First-principles data

When the (110) surface of Y2HfN3 [I4/mmm] (9.5 Å film) is calculated with MS1, the computed Eg is 0.00 eV. We ran GGA-PBEsol on trigonal Bi10La6NbTi [P-31m] and found that its computed Eg is 0.00 eV. When HgAlSCl [P3m1] is calculated with MACE-MPA-0 (machine-learned potential), the compression modulus is 18 GPa. When the point defect Hg_Cu in tetragonal Cu2GeTe4Zn [I-42m] (site fraction 1/8) is calculated with HSE (remark: doubtful: it includes the strain energy of another functional's geometry), the ΔE_sub is 0.77 eV. When the neutral point defect Va_V in tetragonal Nb6PtV [I4/mmm] (pure-element reservoirs, 32-atom supercell) is calculated with GGA-PBEsol, the formation energy is 1.97 eV. When the (11-20) surface plane of rhombohedral Al2GaNi4Y [R-3m] (6.0-Å-thick slab) is calculated with optPBE-vdW, the E_vac − EF is 4.56 eV. When Ba2HgIn [Immm] is calculated with MACE-MPA-0 (machine-learned potential), the Voigt–Reuss–Hill shear modulus is 16.50 GPa, the polycrystalline Young's modulus (Hill) is 40.79 GPa, the C11 is 42.45 GPa, the C12 is 17.36 GPa, the C44 is 19.83 GPa and the νH is 0.236. We ran r²SCAN on rhombohedral AuBiCs3Rb2Sb [R3m] and found that its mean atomic volume is 44.5 Å³ per atom. When the (11-20) surface plane of rhombohedral C2CrTaV [R3m] (5.9-Å-thick slab) is calculated with PBEsol+DMFT, the largest local d moment surviving at long times in the paramagnet is 1.295 Bohr magnetons, the largest instantaneous d-shell magnetic moment is 2.294 Bohr magnetons and the m*/m_band is 1.775. We ran SCAN0 on the point defect Te_S (site 1 of 4) in monoclinic S2Sb [C2/m] (dopant: Te, 12.5%) and found that its computed maximum bandgap in the neighbourhood of the Fermi energy is 2.216 eV and its computed electronic gap between occupied and empty levels is 2.216 eV. When the (11-20) surface plane of hexagonal LuO3Sc [P6_3/mmc] (7.0-Å-thick slab) is calculated with HSE, the computed direct band gap is 4.269 eV. In the lab, undoped La2O6TiZn (P21/c) shows a band gap of 3.9 eV (powder, diffuse reflectance). We ran GGA-PBEsol on the point defect Hf_La in monoclinic La2O6TiZn [P2_1/c] (site fraction 1/8) and found that its computed maximum bandgap in the neighbourhood of the Fermi energy is 2.965 eV and its computed electronic gap between occupied and empty levels is 0.000 eV. We ran r²SCAN on the point defect Sn_In in rhombohedral Au2InSr [R-3m] (site fraction 1/8) and found that its electronic density of states near the Fermi level (within about 0.4 eV) is 0.444 states/eV per atom. We ran HSE on the neutral point defect N_i in monoclinic Ni11SiY [C2/m] (pure-element reservoirs, 26-atom supercell) (remark: doubtful: it includes the strain energy of another functional's geometry) and found that its formation energy is 0.75 eV. We ran r²SCAN on trigonal AuNi2Sn2 [P3m1] and found that its electronic density of states near the Fermi level (within about 0.4 eV) is 0.370 states/eV per atom. We ran HISS on the (0 1 0) surface plane of monoclinic GeO6Si2 [C2/c] (11.1-Å-thick slab) and found that its valence band maximum below the vacuum level is 8.21 eV. We ran r2SCAN+D3(BJ) on a two-dimensional (2D) nanosheet of monoclinic ClGa [C2/m] (1 ML) and found that its conduction-band effective mass is 0.10 m_0. We ran HSE on monoclinic Mg3P2S9Te10Zn18 [Cm] (closely spaced dopants) (remark: doubtful: it includes the strain energy of another functional's geometry) and found that its pair interaction energy (negative = attractive) is -0.015 eV. We ran v2-sregTM on the point defect W_Nb in trigonal C3HfNb2 [P-3m1] (site fraction 1/8) and found that its electronic density of states near the Fermi level (within about 0.4 eV) is 0.310 states/eV per atom. When HfB [Cmcm] is calculated with GGA-PBEsol, the electronic density of states near the Fermi level (within about 0.2 eV) is 0.556 states/eV per atom and the mean Fermi velocity ⟨vF⟩ is 4.126 10⁵ m/s. When the point defect Pt_Fe in tetragonal FeNb2Rh9 [P4/mmm] (site fraction 1/4) is calculated with GGA-PBEsol, the electronic density of states near the Fermi level (within about 0.4 eV) is 0.838 states/eV per atom, the spin polarization P close to the Fermi level is 4.85 %, the net spin magnetization integrated over the cell is 10.37 Bohr magnetons and the maximum local spin moment is 3.042 Bohr magnetons. We ran HSE06+D3 on a two-dimensional (2D) nanosheet of monoclinic InSbSe [Pm] (4L) and found that its mean nearest-neighbour (NN) spacing is 2.694 Å, its thickness between the outermost atoms is 26.32 Å and its average interlayer spacing is 7.359 Å. We ran r²SCAN on a neutral Cd vacancy in Cs2CaCd2S4 [C2/m] (36-atom cell) and found that its mean outward relaxation of the nearest neighbours around the defect is 0.070 Å and its maximum host-atom displacement is 0.265 Å. When the (100) surface of TaB2 [I41/amd] (9.5 Å film) is calculated with HISS, the electronic density of states near the Fermi level (within about 0.2 eV) is 0.168 states/eV per atom. We ran PET-OMat-S (machine-learned potential) on the point defect Mn_Ru in hexagonal I3Ru [P6_3/mcm] (site fraction 1/6) (remark: doubtful: it includes the strain energy of another functional's geometry) and found that its ΔE_sub is -1.02 eV. When orthorhombic GePd3 [Pnma] is calculated with HSE, the electronic density of states near the Fermi level (within about 0.4 eV) is 0.210 states/eV per atom. When Cl substituting for S (site 3 of 3) in ZrSn2S3Se3 [P3m1] (1 in 12) is calculated with rVV10, the ΔE_sub is -0.60 eV. When tetragonal Hf2RhZn [P4/mmm] is calculated with r²SCAN, the a-axis lattice constant is 3.298 Å, the c lattice constant is 6.422 Å, the ρ_calc is 12.48 g/cm^3, the mean nearest-neighbour (NN) spacing is 2.823 Å and the separation of the closest pair of atoms is 2.814 Å. When a (110) film of MgScRhPd (about 11 Å thick, with Ag for the outermost Mg) is calculated with HSE, the electronic density of states near the Fermi level (within about 0.2 eV) is 0.341 states/eV per atom. We ran r²SCAN on the point defect Co_Si (site 2 of 7) in triclinic C2Ge7Si7 [P1] (site fraction 1/14) and found that its a-axis lattice constant is 3.653 Å, its length of lattice vector b is 6.529 Å, its c lattice constant is 12.26 Å, its d_avg (doped site to nearest atom) is 1.967 Å and its change in average atomic volume is -1.954 %. We ran GGA-PBEsol on Zn substituting for Al in B2 CoAl [Pm-3m] (1 in 16) and found that its electronic density of states near the Fermi level (within about 0.4 eV) is 0.445 states/eV per atom. We ran LDA on the (11-20) surface plane of rhombohedral MgS2Sc [R-3m] (9.0-Å-thick slab) (remark: doubtful: it includes the strain energy of another functional's geometry) and found that its surface energy σ is 1.17 J m⁻².